Calculated properties

When HgS (P3221) is measured, the highest zone-centre phonon is 342 cm⁻¹ (Raman and infrared spectroscopy). cinnabar (HgS) was studied in PBE+D3(BJ) (remark: without LO-TO splitting), where its highest zone-center phonon equals 316 cm⁻¹.
Within MACE-MPA-0 (machine-learned potential), Ge6SiO8 (space group P63mc) (remark: without LO-TO splitting) is found to have a highest zone-center phonon of 816 cm⁻¹.
Within PET-OMat-S (machine-learned potential), CuAl (space group Pm-3m) (on the lattice of NiAl) (remark: without LO-TO splitting) is found to have a highest zone-center phonon of 301 cm⁻¹.
Within DFT (PBEsol), a 2D form of AlBCO (remark: without LO-TO splitting) is found to have a highest zone-center phonon of 1019 cm⁻¹.
Within PET-OMat-S (machine-learned potential), Al4SbAs3 (space group P3m1) (remark: without LO-TO splitting) is found to have a highest zone-center phonon of 360 cm⁻¹.
Li3NbTe3S (space group R3m) was studied in DFT (PBEsol) (remark: without LO-TO splitting), where its highest zone-center phonon equals 455 cm⁻¹.
Al2PAs (space group P3m1) (-2% biaxial strain in the (0001) plane) was studied in DFT-LDA (remark: without LO-TO splitting), where its highest zone-center phonon equals 475 cm⁻¹.
Ir2P (space group Fm-3m) was studied in MACE-MPA-0 (machine-learned potential) (remark: without LO-TO splitting), where its highest zone-center phonon equals 299 cm⁻¹.
Within PET-OMAD-S+D3(BJ) (machine-learned potential), InAl2B3N6 (space group Amm2) (remark: without LO-TO splitting) is found to have a highest zone-center phonon of 1440 cm⁻¹.
CrBO3 (space group R-3c) was studied in DFT (PBEsol) (remark: without LO-TO splitting), where its highest zone-center phonon equals 1239 cm⁻¹.
Within PET-OMat-S (machine-learned potential), TaMo2CN2 (space group Cm) (remark: without LO-TO splitting) is found to have a highest zone-center phonon of 673 cm⁻¹.
Within r2SCAN meta-GGA, marcasite-type FeSe2 (+2% biaxial strain in the (010) plane) (remark: without LO-TO splitting) is found to have a highest zone-center phonon of 308 cm⁻¹.
In the lab, unstrained La2O3 (P-3m1) shows a highest zone-centre phonon of 408 cm⁻¹ (single crystal, Raman spectroscopy). hexagonal La2O3 (+1.5% biaxial strain in the (0001) plane) was studied in PBE+D3(BJ) (remark: without LO-TO splitting), where its highest zone-center phonon equals 431 cm⁻¹.
ZrTiPd2Si4 (space group Pm) was studied in PET-OMAD-S (machine-learned potential) (remark: without LO-TO splitting), where its highest zone-center phonon equals 437 cm⁻¹.
As measured, LiC (Immm) has a highest zone-centre phonon of 1872 cm⁻¹ (powder, Raman at room temperature). LiC (space group Immm) was studied in SCAN (remark: doubtful; without LO-TO splitting), where its highest zone-center phonon equals 1943 cm⁻¹.
HgZnS2 (space group P3m1) was studied in DFT-LDA (remark: without LO-TO splitting), where its highest zone-center phonon equals 338 cm⁻¹.
Within MACE-MPA-0 (machine-learned potential), NaScPBr (space group R3m) (remark: without LO-TO splitting) is found to have a highest zone-center phonon of 288 cm⁻¹.
Within DFT (PBE), ZnLa2P2Te (space group P-6m2) (+0.75% biaxial strain in the (0001) plane) (remark: without LO-TO splitting) is found to have a highest zone-center phonon of 416 cm⁻¹.
Within rigid-ion Morse (force field), TiSiO4 (space group P2) (remark: without LO-TO splitting) is found to have a highest zone-center phonon of 1028 cm⁻¹.
Within CHGNet 0.3.0 (machine-learned potential), AlBNAs (space group R3m) (-0.75% biaxial strain in the (0001) plane) (remark: without LO-TO splitting) is found to have a highest zone-center phonon of 624 cm⁻¹.
Experimentally, Si3N4 (P63/m) has a highest zone-centre phonon of 1047 cm⁻¹ (Raman). β-Si3N4 (space group P63/m) was studied in PET-OMAD-S+D3(BJ) (machine-learned potential) (remark: without LO-TO splitting), where its highest zone-center phonon equals 1043 cm⁻¹.
WMo (space group Cmmm) (-3.6% biaxial strain in the (001) plane, other dimensions held) was studied in EAM (force field) (remark: without LO-TO splitting), where its highest zone-center phonon equals 288 cm⁻¹.
Within MACE-MPA-0 (machine-learned potential), CoCdZn2O4 (space group Pm) (remark: without LO-TO splitting) is found to have a highest zone-center phonon of 500 cm⁻¹.
In2GaAlO4 (space group P-6m2) was studied in MACE-MPA-0 (machine-learned potential) (remark: without LO-TO splitting), where its highest zone-center phonon equals 585 cm⁻¹.